{"compound": "VSe2H", "system": "neutral H-site vacancy (v_H) in a sheet, 48-atom supercell", "method": "LDA", "conduction band minimum below the vacuum level [eV]": 5.44}
{"compound": "Mo4S5Se2Te", "system": "neutral Se-site vacancy (VSe) (site 2 of 2) in a sheet, 36-atom supercell", "method": "LDA", "remark": "doubtful", "conduction band minimum below the vacuum level [eV]": 4.48}
{"compound": "famatinite-type InGa3N4", "system": "(100) surface, film 4.6 angstroms in thickness", "method": "r²SCAN", "conduction band minimum below the vacuum level [eV]": 4.10}
{"compound": "barium metavanadate (BaV2O6)", "space_group": "P2_1/c", "system": "(010) surface, film 7.9 angstroms in thickness", "method": "HSE", "conduction band minimum below the vacuum level [eV]": 3.46}
{"compound": "Sn2Se3Te", "space_group": "Pmn21", "system": "sheet, 2 layers", "method": "HSE06+D3(BJ)", "remark": "doubtful", "conduction band minimum below the vacuum level [eV]": 4.96}
{"compound": "InGaSeTe", "system": "two-dimensional structure", "method": "LDA", "remark": "doubtful", "conduction band minimum below the vacuum level [eV]": 5.17}
{"compound": "HfZr2S6", "space_group": "R-3", "system": "two-dimensional structure, 1-layer-thick film", "method": "HSE06+D3", "conduction band minimum below the vacuum level [eV]": 5.02}
{"compound": "Pb5Se2Te3", "space_group": "Immm", "system": "(100) surface, film 4.4 angstroms in thickness", "method": "HISS", "remark": "doubtful: the cells may differ in a second way, such as a distortion that only some of them made, so their differences needn't come from the stated change", "conduction band minimum below the vacuum level [eV]": 3.37}
{"compound": "Hf2Pt3S7Se3", "system": "neutral antisite Pt on the Hf sublattice (PtHf) (next to 1 S and 5 Se) in a sheet, 30-atom supercell", "method": "HSE", "remark": "doubtful", "conduction band minimum below the vacuum level [eV]": 4.50}
{"compound": "AgZnVO4", "space_group": "I-4", "system": "(100) surface, film 12.6 angstroms in thickness", "method": "LDA", "conduction band minimum below the vacuum level [eV]": 5.16}
{"compound": "AsP", "space_group": "P21/m", "system": "sheet, 2 layers", "method": "vdW-DF2", "conduction band minimum below the vacuum level [eV]": 4.32}
{"compound": "GeSe", "space_group": "R-3m", "system": "sheet, 4 layers", "method": "TPSS", "conduction band minimum below the vacuum level [eV]": 4.05, "measured": "GeSe (Pnma): electron affinity 4.27 eV (ionisation energy less the band gap)"}
{"compound": "Ga3PAs2", "space_group": "Cc", "system": "(010) surface, 5.9 Å film", "method": "r²SCAN", "conduction band minimum below the vacuum level [eV]": 4.80}
{"compound": "strontium trisulfide (SrS3)", "space_group": "P-42_1m", "system": "(100) surface, film 13.3 angstroms in thickness", "method": "LDA", "conduction band minimum below the vacuum level [eV]": 4.04}
{"compound": "BiSF", "space_group": "Pnma", "system": "two-dimensional structure, 1-layer-thick film", "method": "HISS+SOC", "conduction band minimum below the vacuum level [eV]": 4.37}
{"compound": "Cd2ZnSeTe2", "space_group": "Cmc2_1", "system": "(010) surface, film 11.4 angstroms in thickness", "method": "GGA-PBEsol", "conduction band minimum below the vacuum level [eV]": 4.06}